First-principles data

| compound | space group | case | theory | remark | result | measured |
|---|---|---|---|---|---|---|
| RbAg3Te2 | P-3m1, #164 | (0001) biaxial strain, ε = +0.8% | HSE06 hybrid DFT | - | computed smallest direct gap 2.766 eV | - |
| RbLiZnO2 | P3m1, #156 | lattice fixed to that of KLiZnO2 | B1WC | - | computed smallest direct gap 3.471 eV | - |
| 2H-WSe2 | P6_3/mmc, #194 | sheared by +1.5% between the [11-20] and [0001] axes | optB88-vdW | - | computed smallest direct gap 1.442 eV | unstrained WSe2 (2H, P63/mmc): smallest direct gap = 1.73 eV |
| In3GaSe4 | R3m, #160 | (0001) biaxial strain, ε = +1.5% | GW (G₀W₀@r²SCAN) | - | computed smallest direct gap 0.936 eV | - |
| CsRbLi2Te2 | P4mm, #99 | lattice fixed to that of CsKLi2Te2 | HSE06 hybrid DFT | - | computed smallest direct gap 3.065 eV | - |
| Ba2SSe | R-3m, #166 | under uniaxial strain of -1.6% in the [0001] direction | DFT (PBEsol) | - | computed smallest direct gap 2.021 eV | - |
| CsYSnCl6 | P312, #149 | (0001) biaxial strain, ε = -0.75% | r²SCAN+SOC | - | computed smallest direct gap 4.113 eV | - |
| Al2PSb | R3m, #160 | P = 2 GPa | HSE06 hybrid DFT | - | computed smallest direct gap 1.153 eV | - |
| ZnSe | P3m1 | on the lattice of ZnS | optB86b-vdW | - | computed smallest direct gap 1.786 eV | unstrained ZnSe (F-43m): band gap = 2.69 eV (direct) |
| H | Pa-3, #205 | P = 3 GPa | rVV10 | - | computed smallest direct gap 9.509 eV | H2 (P63/mmc) at ambient pressure: band gap = 14.5 eV (vacuum-ultraviolet absorption) |
| In2Al2P3As | P-4m2 | +1.5% uniaxial strain along [110] | HSE06 hybrid DFT | - | computed smallest direct gap 1.847 eV; E(ε) − E(0) 1.265 meV/atom; uniaxial stress (tension positive) 1.167 GPa | - |
| BiSbSTe2 | Cm, #8 | under uniaxial strain of -1% in the [010] direction | r²SCAN+D3(BJ) | - | computed smallest direct gap 0.674 eV | - |
| Cd3HgSTe3 | Pm, #6 | P = 3 GPa | optB86b-vdW | doubtful: the gap is so narrow that the bands may be crossed or inverted | computed smallest direct gap 0.122 eV | - |
| Zn4TaPN6 | Cm | on the lattice of Zn4AsPN6 | TASK | - | computed smallest direct gap 3.574 eV | - |
| 3R-CuAlO2 | - | (10-10) biaxial strain, ε = +1% | HSE06 hybrid DFT | - | computed smallest direct gap 3.998 eV | - |
| Cd2HgSTe2 | Imm2, #44 | - | GW (G₀W₀@HSE06) | - | computed smallest direct gap 1.081 eV | - |
| Rb2Li2SSe | P4mm | on the lattice of K2Li2SSe | CAM-B3LYP | - | computed smallest direct gap 6.841 eV | - |
| γ-Si3N4 | Fd-3m, #227 | - | DD-r²SCANH | - | computed smallest direct gap 5.464 eV | band gap = 4.85 eV (powder, soft X-ray emission and absorption) |
| SnSi5C6 | C222, #21 | - | RS-DDH | - | computed smallest direct gap 2.335 eV | - |
| B4P2AsSb | P-4m2 | -1.5% uniaxial strain along [001] | GLLB-SC | - | computed smallest direct gap 1.065 eV | - |
| Cu2SiS3 | Imm2 | - | DD-PBE0 | - | computed smallest direct gap 1.112 eV | Cu2SiS3 (Cc): band gap = 2.56 eV (powder) |
| Cd3ZnTe4 | Amm2, #38 | +3% axial strain along [100] at fixed cross-section | PBE0-1/3 | - | computed smallest direct gap 2.626 eV; E(ε) − E(0) 6.213 meV/atom; uniaxial stress (tension positive) 1.950 GPa | - |
| Ga2Al2NP3 | C2, #5 | - | DFT (PBEsol) | - | computed smallest direct gap 0.905 eV | - |
| CaGeTe2 | R-3m, #166 | P = 2 GPa | HSE06 hybrid DFT | - | computed smallest direct gap 2.089 eV | - |
| 1T-HfS2 | P-3m1, #164 | (0001) biaxial strain, ε = +0.5% | HSE06+D3(BJ) | - | computed smallest direct gap 2.642 eV; E(ε) − E(0) 0.505 meV/atom; average in-plane normal stress (+ tensile, − compressive) 0.924 GPa | - |
| Cd4SSe2Te | R3m | on the lattice of Hg4SSe2Te | r²SCANh | - | computed smallest direct gap 0.886 eV | - |
| AlVO4 | F-43m, #216 | - | HISS | - | computed smallest direct gap 6.031 eV | - |
| half-Heusler TiIrAs | - | P = 4 GPa | mBJ | - | computed smallest direct gap 1.546 eV | - |
| LaCuS2 | P3m1, #156 | P = 3 GPa | r²SCANh | - | computed smallest direct gap 2.881 eV | - |
| chalcostibite CuSbS2 | Pnma, #62 | (001) biaxial strain, ε = -1.6% | WC | - | computed smallest direct gap 1.066 eV | unstrained CuSbS2 (Pnma): smallest direct gap = 1.6 eV (300 K, optical absorption) |
| RbKZn2Sb2 | P-3m1, #164 | - | HSE06 hybrid DFT | - | computed smallest direct gap 1.334 eV | - |
| Mg4ZnCdS6 | C2/m, #12 | P = 10 GPa | r2SCAN meta-GGA | - | computed smallest direct gap 2.322 eV | - |